V [#223], (001) face, film thickness 6.5 Å by r²SCAN+D3(BJ)-ATM -> electron work function 4.3 eV; vs measured: V (Im-3m): work function 4.3 eV
TiIr₂In [#123] by r²SCAN+D3(BJ) -> near-Fermi-level density of states (DOS, window half-width ≈ 0.4 eV) 0.388 states/eV per atom